| Compound | Space group | System | Functional | Remark | Result | experimental value |
|---|---|---|---|---|---|---|
| FeZr2Hf4As2 | Amm2 | -3% [010] uniaxial strain, lateral dimensions fixed | r²SCAN | - | near-Fermi-level density of states (DOS, window half-width ≈ 0.2 eV) 0.829 states/eV per atom; elastic strain energy 13.08 meV per atom; axial stress under uniaxial loading (tensile positive) -7.373 GPa | - |
| Mo3Ga4 | Immm | - | PBEsol | - | crystal density 9.080 g/cm^3; mean nearest-neighbor separation 2.553 angstrom; lattice constant a 2.686 angstrom; b 4.418 angstrom; c 17.47 angstrom; average distance from the Mo site to the atoms in its nearest-neighbour shell 2.782 angstrom | - |
| C50H60N4S2 | P-1 | at 4 GPa | r2SCAN+D4 | - | calculated smallest direct gap 0.760 eV | - |
| CoBa2B2O6 | R-3m | +2.4% biaxial strain parallel to (0001) | optB88-vdW | - | magnetization M 0.27 μ_B/atom | - |
| Sr4BaO5 | C2/m | - | PBEsol | - | average volume per atom 17.7 A^3/atom | - |
| Ti2TaAl | P4/mmm | - | HSE06 | - | average volume per atom 16.9 A^3/atom | - |
| Bi2ZnBa2 | Ibam | under uniaxial strain of +1.2% in the [010] direction | PBEsol | - | average volume per atom 36.6 A^3/atom | unstrained Bi2ZnBa2 (Ibam): volume 36.96 Å³/atom (200 K, diffraction) |
| Zn2MgCaSe4 | Imm2 | - | HSE06 | doubtful: a label or description may not fit the structure that was computed | calculated E_g 2.65 eV | - |
| Cd3ZnSTe3 | P3m1 | - | PBE0 | - | calculated E_g 1.52 eV | - |
| Ta4IrMg3 | Pmmm | - | r²SCAN | - | average volume per atom 17.5 A^3/atom | - |
| CrLiS2 | C2/m | - | LAK | - | effective mass of electrons 0.77 m_e | - |
| Sn2NiPd2Au | P3m1 | - | HSE06 | - | elastic stiffness c33 216.1 GPa; elastic stiffness c44 17.12 GPa; ν (Hill average) 0.412; polycrystalline longitudinal elastic wave velocity v_l 3.905 km/s; speed of sound (shear waves, polycrystal) 1.510 km/s; elastic-constant Debye temperature T_D 200.5 K | - |
| SnZrSi2O8 | I-4 | (001) in-plane biaxial strain of +3%, no out-of-plane cell relaxation | r²SCAN | - | effective mass of electrons 0.48 m_e | - |
| In2Cu9Ge | P4/mmm | +1% biaxial strain parallel to (110) | LDA | - | calculated E_g 0.00 eV | - |
| Au2Rh3IrLa4 | Cm | - | HISS+SOC | - | near-Fermi-level density of states (DOS, window half-width ≈ 0.2 eV) 0.468 states/eV per atom | - |
| Rb4NaH5 | R-3m | - | HSE06 | - | average volume per atom 24.4 A^3/atom | - |
| coesite (silicon(IV) oxide) | - | -1.6% biaxial strain parallel to (010) | HSE06 | - | calculated smallest direct gap 8.010 eV; elastic strain energy 5.234 meV per atom; average in-plane stress (tensile positive) -4.172 GPa | unstrained SiO2 (P42/mnm): optical gap 8.75 eV (single crystal, 290 K, optical absorption threshold) |
| InBi2SbTe6 | Pm | - | TASK | - | calculated smallest direct gap 1.140 eV | - |
| Au4Hf | I4/m | - | r2SCAN+SOC | - | near-Fermi-level density of states (DOS, window half-width ≈ 0.2 eV) 0.239 states/eV per atom | - |
| niobium gallium carbide MAX phase | P63/mmc | +2.4% [11-20] uniaxial strain, lateral dimensions fixed | r²SCAN | - | near-Fermi-level density of states (DOS, window half-width ≈ 0.2 eV) 0.438 states/eV per atom; elastic strain energy 7.985 meV per atom; axial stress under uniaxial loading (tensile positive) 7.173 GPa | - |
| TaTiW2 | Pm-3m | - | optB86b-vdW | doubtful: it includes the strain energy of another functional's geometry | E_form -0.01 eV atom⁻¹ | - |
| AlCr2HfC2 | P63/mmc | - | PBEsol | - | speed of sound (shear waves, polycrystal) 3.824 km/s; elastic-constant Debye temperature T_D 556.8 K | - |
| Y5Ge2O12 | C2/m | - | PBEsol | - | near-Fermi-level density of states (DOS, window half-width ≈ 0.4 eV) 0.649 states/eV per atom | - |
| Y4AsSb2Se | Imma | Imma order with 46% unlike pairs | HISS | doubtful: it includes the strain energy of another functional's geometry | configurational energy (P2/m ordering taken as zero) -0.260 meV per atom | - |
| Ga3Ir3Fe3Ti2Hf | Imm2 | - | HSE06 | - | E_form -0.57 eV atom⁻¹ | - |
| HgCd5S4Se2 | P3m1 | - | HSE06 | - | E_form -0.66 eV atom⁻¹ | - |
| VSc2PO8 | Amm2 | - | PBEsol | - | average volume per atom 12.3 A^3/atom | - |
| HfBa2OS3 | Immm | - | HSE06 | - | calculated smallest direct gap 2.613 eV | - |
| CaPb2O5 | C2/c | - | BLYP | doubtful | directionally averaged hole effective mass (harmonic mean) 1.503 m_e | - |
| AlGa4AsP4 | Imm2 | - | HLE16 | - | effective mass of electrons 0.16 m_e | - |
| AgBaPSe4 | I-4 | - | r²SCAN | doubtful: it relaxed to a cell whose proportions differ from the given one's by over 8% | average volume per atom 32.7 A^3/atom | - |
| TaSr2NO3 | Immm | - | HSE06 | - | calculated smallest direct gap 1.791 eV; directionally averaged hole effective mass (harmonic mean) 0.367 m_e | - |